Computed values

GaB2As3 (#44) by r²SCAN → formation energy -0.10 eV per atom
Cu2HgSiS2Se2 (#42) by HSE → formation energy -0.47 eV per atom
CsNbS3 (Amm2) by GGA-PBEsol → formation energy -1.05 eV per atom
intermetallic SrCaAuCu (#38) by r²SCAN → formation energy -0.46 eV per atom
MgTiO3 (Cmcm) by r2SCAN+D3(BJ) → formation energy -3.16 eV per atom [experiment: MgTiO3 (geikelite, R-3): formation enthalpy = -3.2602 eV/atom (298.15 K)]
vanadium aluminum carbide MAX phase (#194) by GGA-PBEsol → formation energy -0.58 eV per atom [experiment: formation enthalpy = -188.3 kJ/mol, or -0.4879 eV/atom (298 K, from measured equilibrium temperature)]
Zr6C3N2 (#12) by GGA-PBEsol → formation energy -1.32 eV per atom
intermetallic BaAlAu2Ga (#119) by AM05 → formation energy -0.56 eV per atom
Ga3AlAs3Sb (#160) by r²SCAN → formation energy -0.40 eV per atom
intermetallic Au2AgGa (#166) by GGA-PBEsol → formation energy -0.07 eV per atom
intermetallic PtCuAl (#44) by HSE → formation energy -0.72 eV per atom
manganese vanadium selenide MnV3Se8 (#164) by rVV10 → formation energy -0.57 eV per atom
lithium chromium selenide LiCrSe2 (#160) by LDA (remark: doubtful: it includes the strain energy of another functional's geometry) → formation energy -0.69 eV per atom
intermetallic MgPtCuSn (#216) by HSE → formation energy -0.51 eV per atom
silver nickel phosphide AgNiP (#187) by r²SCAN → formation energy -0.04 eV per atom
ordered PbS0.8Te0.2 (#119) by HSE → formation energy -0.33 eV per atom